crystal  space group  system  method  remark  result  expt.
LiRuF6  P312  +1.2% (0001) biaxial strain  SevenNet-l3i5+D3(BJ) (machine-learned potential)  -  E_strained − E_unstrained 0.619 meV/atom; average in-plane stress (tensile positive) 0.663 GPa  -
ordered Hf0.5Zr0.5O2  P-4m2  at a pressure of 5 GPa  PET-MAD-S 1.6 (machine-learned potential)  -  lattice thermal conductivity at 300 K, averaged over x, y and z 5.109 W/mK; lattice contribution to the thermal conductivity normal to the c axis at 300 K 5.469 W/mK; c-axis κ_lat at 300 K 4.389 W/mK; average κL at 300 K (isotopically pure) 5.118 W/mK  -
VRh  P2/m  -  r2SCAN meta-GGA  -  mean atomic volume 13 Å³ per atom  VRh (P4/mmm): volume 13.58 Å³/atom (diffraction)
TiWAl  P63/mmc  -  HISS  -  mean atomic volume 15 Å³ per atom  -
Li2O (lithia)  Pnma  +0.5% axial strain in the [010] direction  r2SCAN+D4  without LO-TO splitting  highest optical phonon frequency at Γ 689 1/cm  unstrained Li2O (antifluorite, Fm-3m): highest zone-centre phonon 520 cm⁻¹ (powder, Raman spectroscopy)
KN3 (potassium azide)  R-3m  -  HSE06 hybrid DFT  -  theoretical bandgap 5.5 eV  -
beta-tin  I41/amd  +2% (110) biaxial strain  PBEsol+D3(BJ)  -  mean atomic volume 26 Å³ per atom  unstrained Sn (I41/amd): volume 27.05 Å³/atom (diffraction)
Sc3S2  R-3m  -  r2SCAN meta-GGA  without LO-TO splitting  highest optical phonon frequency at Γ 334 1/cm  -
Ta4AlGa  I422  -  r2SCAN meta-GGA  -  theoretical bandgap 0.0 eV  -
TiAl5  Amm2  -  PET-OMAD-S (machine-learned potential)  -  heat of formation -0.1 eV/atom  -
Zn2As2O7 (zinc pyroarsenate)  C2/m  -  G0W0+BSE  -  Eb (lowest direct exciton) 0.449 eV; BSE refractive index at 589 nm 1.850  -
Fe3Si  Fm-3m  -  LDA+SOC  -  electronic DOS in a window of about ±0.2 eV centered on the Fermi energy 0.972 states/eV per atom; maximum local spin moment 2.426 μ_B; maximum absolute local orbital moment 0.050 μ_B  ordered moment 2.2 μB (for Fe)
monoclinic zirconium molybdate  C2/c  +2% strain along [100], no Poisson relaxation  HISS  -  theoretical Eg^dir 5.109 eV  -
MgCu2SiSeTe3  Cm  +1.5% (001) biaxial strain  HISS  without LO-TO splitting  highest optical phonon frequency at Γ 396 1/cm  -
GaS (gallium(II) sulfide)  R-3m  sheared by +1.5% between the [11-20] and [0001] axes  HSE06+D3  without LO-TO splitting  highest optical phonon frequency at Γ 371 1/cm  GaS (3R rhombohedral R-3m): highest zone-centre phonon 362 cm⁻¹ (film, Raman)
Ag2Li2SrP2  R-3m  -  revPBE0  -  theoretical Eg^dir 1.898 eV  -
Ge2BiSbSe5  R3m  -  r2SCAN+rVV10  -  heat of formation -0.2 eV/atom  -
Fe3PdN  Pm-3m  -  PBEsol+DMFT  -  largest persistent d-electron local moment in the paramagnet 2.198 μ_B; maximum short-time (τ = 0) d-shell moment 2.580 μ_B  -
Ca2OS  R-3m  -  MGGAC  -  mh* (harmonic average over directions) 0.678 m0  -
TiOs2Sn  Fm-3m  -  HSEsol  -  K0 281 GPa  -
KTlH2F4  I422  -  B3LYP  -  mean atomic volume 16 Å³ per atom  -
Fr2WOCl5  I4mm  -  DFT (PBEsol)  -  mean atomic volume 30 Å³ per atom  -
TlBr2I  C2/m  -  r2SCAN+rVV10  -  mean atomic volume 36 Å³ per atom  -
cubic gallium(III) arsenide  -  sheared by +2.25% between the [001] and [110] axes  DFT (PBEsol)  -  E_strained − E_unstrained 1.969 meV/atom; stress in shear 1.238 GPa  -
KBrCl2  R-3m  -  PET-MAD-S 1.6 (machine-learned potential)  -  K0 15 GPa  -
Ga2Sb  P63/mmc  -  HSE06 hybrid DFT  doubtful  electronic DOS in a window of about ±0.2 eV centered on the Fermi energy 0.301 states/eV per atom  -
K2AgIrCl6  P-3m1  -  M06-HF  doubtful: the step to a band edge, which was taken from another method's bands, may not hold here  theoretical bandgap 9.2 eV  -
Mo4Ni3  P6/mmm  -  DFT (PBEsol)  -  C33 548.9 GPa; C44 95.70 GPa; Hill-averaged Poisson ratio 0.330; polycrystalline longitudinal sound velocity 6.358 km/s; aggregate shear-wave velocity VS 3.205 km/s; Debye temperature from elastic wave velocities 454.1 K  -
GdIr2Ga2  I4/mmm  -1% axial strain in the [001] direction  DFT (PBEsol)  -  magnetic moment 1.4 μB/atom  -
Mg2CdZnSe4  P3m1  -  DFT (PBEsol)  -  mean atomic volume 26 Å³ per atom  -
FeSi (iron monosilicide)  Pm-3m  -2% (111) biaxial strain  HSE06 hybrid DFT  -  mean atomic volume 10 Å³ per atom  -
Cs3NaS  Pm-3m  -  SOGGA  -  K0 8 GPa  -